Computed values

## α-Sn, at 2 GPa
DFT-LDA results
Fermi-level density of states: 0.057 states/eV per atom

## defect chalcopyrite ZnGa2Se4, +2% biaxial strain in the (001) plane
DFT (PBEsol) results
remark: without LO-TO splitting
highest optical phonon frequency at Γ: 246 cm^-1
observed: unstrained ZnGa2Se4 (I-4): highest zone-centre phonon = 259 cm⁻¹ (room-temperature Raman)

## intermetallic CoNi2Cu2 [No. 160]
EAM (force field) results
lowest optical phonon frequency at Γ (imaginary shown as negative): 77.49 cm^-1

## ZrGeSi2O8 [No. 10]
DFT (PBEsol) results
effective mass of electrons: 0.68 m₀

## Mn [No. 229]
DFT (PBE) results
remark: not the ground state
D_calc: 8.361 g/cm^3
⟨dNN⟩: 2.420 angstrom
lattice parameter a: 2.795 angstrom
average Mn-site bond length (8 nearest neighbors): 2.420 angstrom
observed: Mn (I-43m): density = 7.3 g/cm³ (300 K)

## Sc2In2AlN5 [R3m], +1.2% biaxial strain in the (0001) plane
PET-OMat-S (machine-learned potential) results
mean atomic volume: 11.7 Å³ per atom

## Si4Ge3Sn [No. 8], +1.6% uniaxial strain along [010]
PET-MAD-S 1.6 (machine-learned potential) results
mean atomic volume: 22.9 Å³ per atom

## MnS2 [Fd-3m], no spin
DFT (PBEsol) results
mean atomic volume: 14.8 Å³ per atom
observed: MnS2 (Pa-3): volume = 18.76 Å³/atom (diffraction)

## niobium zirconium molybdenum oxide Nb2ZrMoO8 [No. 25], -3% uniaxial strain along [010]
MACE-MPA-0 (machine-learned potential) results
mean atomic volume: 11.1 Å³ per atom

## CoNi3Si8 [Pm-3m], +1.6% biaxial strain in the (110) plane, other dimensions held
DFT (PBEsol) results
⟨dNN⟩: 2.329 angstrom
minimum distance from Co to its nearest neighbors: 2.318 angstrom
longest Co–X distance (X = first-shell neighbor): 2.331 angstrom

## delafossite CuAlO2 [No. 166], +2.4% biaxial strain in the (0001) plane
DFT (PBE) results
lowest optical phonon frequency at Γ (imaginary shown as negative): 151.8 cm^-1
one-third of the trace of the high-frequency dielectric tensor: 5.370
polarization-averaged long-wavelength refractive index: 2.317
signed birefringence (nε − nω): -0.289
observed: unstrained CuAlO2 (R-3m): electronic permittivity = 5.1 (single crystal, in the basal plane, fit to refractive-index dispersion from interference fringes)

## yttrium iron cobalt boride Y2FeCo3B4 [No. 21]
DFT-LDA results
electronic density of states near the Fermi level (within about 0.2 eV): 0.424 states/eV per atom

## lead tin selenide Pb5SnSe6 [No. 10], +0.8% biaxial strain in the (010) plane
DFT (PBE) results
remark: doubtful: the gap is so narrow that the bands may be crossed or inverted
calculated electronic band gap: 0.13 eV

## ZnSiN2 [No. 160]
PBEsol0 results
calculated direct gap Eg,dir: 2.676 eV

## Cs2SnBrI5 [No. 107], +2.4% biaxial strain in the (001) plane, other dimensions held
DFT (PBEsol) results
remark: doubtful: the gap is so narrow that the bands may be inverted
reciprocal of the direction-averaged inverse hole effective mass: 0.892 m₀

## Mo2SSe2Te [No. 156], P3m1 order with 4% unlike pairs
PBE+D3(BJ) results
relative energy taking the P3m1 atomic ordering with 31% unlike-species pairs as zero: -1.930 meV atom⁻¹

## BaSr2O3 [P-3m1], -3% uniaxial strain along [0001]
RPBE results
E_strained − E_unstrained: 6.509 meV atom⁻¹
longitudinal stress in uniaxial tension (+) or compression (−): -3.472 GPa

## BaSnO2 [P4mm], on the lattice of PbSnO2
r²SCAN+rVV10 results
remark: without LO-TO splitting
highest optical phonon frequency at Γ: 495 cm^-1

## anatase (TiO2), -2.4% uniaxial strain along [001]
Buckingham (force field) results
lowest optical phonon frequency at Γ (imaginary shown as negative): 229.9 cm^-1

## yttrium scandium indium nitride YSc2InN4 [No. 119]
DFT (PBEsol) results
D_calc: 5.866 g/cm^3
⟨dNN⟩: 2.241 angstrom
lattice parameter a: 4.629 angstrom
unit cell dimension c: 9.241 angstrom
average In-site bond length (6 nearest neighbors): 2.351 angstrom

## Zr2Sn2Te3Se5, sheet
DFT (r2SCAN) results
electronic density of states near the Fermi level (within about 0.2 eV): 0.178 states/eV per atom

## Ru2AsS [No. 25]
SevenNet-0 (machine-learned potential) results
remark: doubtful: it relaxed to a cell whose proportions differ from the given one's by over 8%
formation enthalpy: -0.14 eV atom⁻¹

## intermetallic ZrCoBi [No. 216], +1.5% uniaxial strain along [110]
GW (G0W0 from PBE) results
calculated direct gap Eg,dir: 1.782 eV

## SnGe3S4 [No. 6]
DFT (PBE) results
reciprocal of the direction-averaged inverse hole effective mass: 0.447 m₀